DFT results

Q: What does DFT-HSE06 give for niobium pentaiodide (NbI5) (space group P-1)?
A: The calculated direct band gap is 1.79 eV.

Q: What does PBE+D3 give for rhombohedral silver tantalate (space group R3c)?
A: The mean atomic volume is 12.2 Å3/atom.
In the lab, it shows a volume of 12.10 Å³/atom (diffraction).

Q: What does r²SCAN+rVV10 give for spinel iron orthogermanate?
A: The unit-cell edge length a is 8.358 Å.
In the lab, it shows a = 8.408 Å (spinel, X-ray powder diffraction).

Q: What does revPBE give for molybdenum borocarbide (Mo2BC) (space group Cmcm)?
A: The E_form is -0.25 eV per atom.

Task: estimate the PBEsol-1/2 result for germanium (Ge) (structure from r2SCAN relaxation).
Answer: calculated direct band gap 0.30 eV

Task: estimate the PBE0 result for Li2ZnSnSe4 (space group Pc) (on the r2SCAN structure).
Answer: calculated direct band gap 3.23 eV
Experiment gives it a band gap of 2.0 eV (powder, diffuse reflectance).

Task: estimate the DFT-HSE06 result for cubic lead difluoride.
Answer: T_D 231 K
Measurements on it find a Debye temperature of 219 K (cubic).

Q: What does SCAN give for CsCl-type thallous chloride?
A: The second-order elastic constant C33 is 46.2 GPa, the second-order elastic constant C44 is 9.8 GPa and the second-order elastic constant C66 is 9.8 GPa.
Experiment gives it a C44 of 7.84 GPa (cubic, single crystal, 298 K).

Task: estimate the DFT-r2SCAN result for A-type praseodymium sesquioxide (space group P-3m1) (remark: 4f levels left out).
Answer: calculated direct band gap 4.50 eV

Task: estimate the B3LYP result for perovskite YTiO3 (space group Pnma).
Answer: calculated direct band gap 2.44 eV
Measurements on YTiO3 (Pnma) find a band gap of 1.0 eV (Mott gap, approximate).

Task: estimate the PBE0 result for alpha-MnMoO4 (space group C2/m) (remark: in its own antiferromagnetic order).
Answer: magnetic moment per atom 0.00 μB per atom

Q: What does r²SCAN, corrected for spin-orbit coupling give for CeTl2P2S7 (space group P21/c)?
A: The calculated band gap is 0.91 eV.

Q: What does DFT-HSE06 give for defect chalcopyrite In2HgTe4 (space group I-4) (using the r2SCAN-rVV10 relaxed structure)?
A: The calculated direct band gap is 1.30 eV.
Measurements on it find a band gap of 0.86 eV (defect chalcopyrite (uncertain), 298 K).

Q: What does DFT-r2SCAN give for rhombohedral cuprous ferrite (remark: the highest of several in any direction; with HSE06's ε∞)?
A: The ν_LO(Γ) is 706 cm⁻¹.

Q: What does rVV10 give for Na2Zn3Se4O12 (space group C2/c)?
A: The calculated direct band gap is 3.42 eV.

Q: What does MS2 give for ferrous metasilicate (FeSiO3) (space group Pbca) (remark: in its own antiferromagnetic order)?
A: The magnetic moment per atom is 0.00 μB per atom.

Q: What does LC-ωPBE give for chalcopyrite AIS (structure from r2SCAN relaxation)?
A: The calculated direct band gap is 6.27 eV.
Experiment gives it a band gap of 1.87 eV (tetragonal chalcopyrite).

Q: What does r²SCAN0 give for magnesium plumbide (Mg2Pb) (space group Fm-3m) (structure from r2SCAN relaxation)?
A: The calculated band gap is 1.05 eV.

Task: estimate the B3LYP result for CsCl-type cesium bromide (space group Pm-3m).
Answer: T_D 112 K
As measured, it has a Debye temperature of 148 K.

Task: estimate the r²SCANh result for rock salt manganese monosulfide.
Answer: calculated direct band gap 3.29 eV

Task: estimate the vdW-DF-cx result for Cu2Mg (space group Fd-3m).
Answer: E_form -0.13 eV per atom
In the lab, it shows a formation enthalpy of -33.55 kJ/mol (298 K).

Q: What does RPBE give for PtSe2 (space group P-3m1) (remark: it relaxed far from the starting structure; the highest of several in any direction)?
A: The ν_LO(Γ) is 219 cm⁻¹.

Q: What does PET-OMat (a learned potential that was trained on PBE), at its own relaxed structure and not DFT's give for alpha-lithia?
A: The mean atomic volume is 8.3 Å3/atom.
Experiment gives it a volume of 8.22 Å³/atom (diffraction).

Task: estimate the SCAN result for rhombohedral caesium germanium chloride (space group R3m).
Answer: E_form -1.55 eV per atom